Simulation summary

According to DFT-PBEsol, a neutral Al vacancy defect (site 1 of 4) in Al3P2As in P-4m2, no. 115 (48 atoms/cell) (remark: doubtful) has a net spin moment of the cell of 0.184 μB and a largest spin moment on one atom of 0.024 μB. According to optPBE-vdW, In substituting for Zn in Ba3Pd4Zn4 in I-42m (1 in 12) has a density of states within about 0.4 eV of the Fermi level of 0.550 states/eV per atom. According to EAM (force field), L12 FeNi3 in Pm-3m (remark: doubtful: the cell and its end members may not have kept one structure) has an energy of mixing from Ni and Fe in the Fm-3m structure of -102.6 meV/atom. At the DFT-HSE06 level, a neutral Mo vacancy defect in Zr2MoGe6 in C222, no. 21 (36 atoms/cell) shows a density of states within about 0.4 eV of the Fermi level of 0.288 states/eV per atom. At the DFT (LDA) level, ordered CaPbTe1.5S0.5 in I4/mmm, no. 139 (remark: doubtful: it includes the strain energy of another functional's geometry) shows an energy of mixing from CaPbTe2 and CaPbS2 in the P4/mmm structure of 44.84 meV/atom. According to PET-MAD-S 1.6 (machine-learned potential), TlAsSe3 in P21, no. 4 has a bulk modulus of 15 GPa. According to DFT-HSE06, BaAu2VSe4 in I222, no. 23 has a magnetic moment of 0.1 μB/atom. At the mBEEF level, a (10-10)-oriented film of La2Pd6Al (slab thickness of about 10 Å, indexed in the ordered cell, La atoms nearest the surface replaced with Lu) shows a density of states within about 0.2 eV of the Fermi level of 0.355 states/eV per atom. At the DFT (LDA) level, Sr at the Y position in CaY2O4 in Cmcm, no. 63 (1 in every 8 substituted) shows a net spin moment of the cell of 0.988 μB and a largest spin moment on one atom of 0.376 μB. According to DFT-r2SCAN, a neutral Pd-on-In antisite (site 2 of 2) in Mg12PdIn3 in P4/mmm (32-atom cell) has a density of states within about 0.4 eV of the Fermi level of 0.385 states/eV per atom. According to DFT-HSE06, Sb at the Si position (site 5 of 6) in Sn2Ge2Si3 in P1, no. 1 (1 in every 12 substituted) (remark: doubtful: it includes the strain energy of another functional's geometry) has a substitution energy of 0.8 eV. At the DFT (LDA) level, H substituting for O (6-fold site) in A-type Y2O3 in P-3m1 (5.56% H) (remark: doubtful) shows a net spin moment of the cell of 0.000 μB and a largest spin moment on one atom of 0.000 μB. At the DFT-r2SCAN level, a (001) slab of RuAsSe in P21/c, no. 14 (14.1 Å slab) shows a mean distance to the nearest neighbour of 2.394 Å, a distance between the film's outermost nuclei of 12.28 Å and a shortest distance between two atoms of 2.293 Å. When bulk CdSe (P63mc) is measured, the band gap is 1.7 eV (bulk). According to HISS, a (110) slab of CdSe in P42/mnm, no. 136 (7.9 Å slab) has a computed smallest direct gap of 2.739 eV. At the HSE06+D3(BJ) level, P at the S position in ordered GaSe0.75S0.25 in C2/m, no. 12 (1 in every 4 substituted) shows a computed widest gap near the Fermi level of 1.153 eV and a computed gap between filled and empty levels of 0.000 eV. At the DFT-r2SCAN level, a (100) slab of ordered In0.8Ga0.2P0.4As0.6 in C2, no. 5 (9.3 Å slab) shows a mean distance to the nearest neighbour of 2.532 Å, a distance between the film's outermost nuclei of 8.715 Å and a shortest distance between two atoms of 2.403 Å. According to DFT-HSE06, In at the Sn position (next to 2 Ge and 2 Sn) in ordered Sn0.375Si0.125Ge0.5 in Pmm2, no. 25 (1 in every 12 substituted) has a density of states within about 0.4 eV of the Fermi level of 0.089 states/eV per atom. According to PET-MAD-S 1.6 (machine-learned potential), a (100) slab of Ra2GeO4 in I4/mmm, no. 139 (10.1 Å slab) has a surface energy of 1.1 J/m2. At the BEEF-vdW level, the (11-20) surface of Cd3Hg2SeTe4 in R3m (6.8 Å film) shows an electron affinity of 4.3 eV. According to rVV10, Te at the Cl position (2-fold site) in TaOCl2Br in C2/m, no. 12 (1 in every 12 substituted) has a substitution energy of 2.9 eV. Measurements on undoped WO3 (P21/c) find a band gap of 2.8 eV (approximate). At the CAM-B3LYP level, Au at the W position in WO3 in P-421m, no. 113 (25% Au-doped) (remark: doubtful: the moment doesn't fit the electron count, so bands are partly filled on this k-mesh) shows a computed widest gap near the Fermi level of 0.485 eV, a computed gap between filled and empty levels of 0.000 eV, a net spin moment of the cell of 0.500 μB and a largest spin moment on one atom of 0.196 μB. At the DFT-r2SCAN level, K4Sr3CdBi4 in I-42m, no. 121 shows an electron effective mass of 0.16 m_e. According to DFT-PBEsol, Ba2CuZn in P63/mmc has a volume of 35 Å³/atom. At the optB88-vdW level, a (110) slab of Au2Zn2Al in Cmc21, no. 36 (12.5 Å slab) (remark: doubtful: it includes the strain energy of another functional's geometry) shows a surface energy of 1.1 J/m2. According to DFT-r2SCAN, Au at the Co position in TaCoNiSi3 in R3m, no. 160 (1 in every 4 substituted) has a lattice constant a of 3.848 Å, a lattice constant c of 19.67 Å, a mean distance from the doped site to its 8 nearest neighbours of 2.664 Å and a change in volume per atom of 0.953 %. According to DFT-HSE06, a (100) slab of ThRh2B2C in I4/mmm, no. 139 (3.8 Å slab) has a computed band gap of 0.0 eV. According to DFT-HSE06, a (010) slab of Bi3SbSe6 in P21/m, no. 11 (4.1 Å slab) has a computed band gap of 2.2 eV. At the r2SCAN+D3(BJ) level, MoNbSe4 in Pmma, no. 51 shows a formation energy of -0.9 eV/atom. According to DFT-r2SCAN, a neutral As vacancy defect (next to 4 Ga) in ordered In0.25Ga0.75P0.5As0.5 in Pmm2, no. 25 (32 atoms/cell) has a mean outward shift of the defect site's first shell of neighbours of -0.186 Å and a largest shift of a host atom of 0.500 Å. According to DFT-HSE06, LuFeNO in P4/mmm, no. 123 (remark: doubtful: the run may have ended in a false, metastable or unconverged electronic or spin state) has a computed band gap of 0.0 eV. At the TM level, the neutral Se self-interstitial in Sb2SeTe2 in Pnma, no. 62 (40-atom simulation cell, with respect to the elemental phases) (remark: doubtful: it includes the strain energy of another functional's geometry) shows a formation energy of 0.2 eV. In experiments on ZrPdSi (Pnma), a = 6.59, b = 3.89, c = 7.57 Å (quoted from experiment, on the paper's own axes). At the DFT-r2SCAN level, ZrPdSi in Pnma shows a lattice constant a of 6.635 Å, a lattice constant b of 3.899 Å and a lattice constant c of 7.613 Å.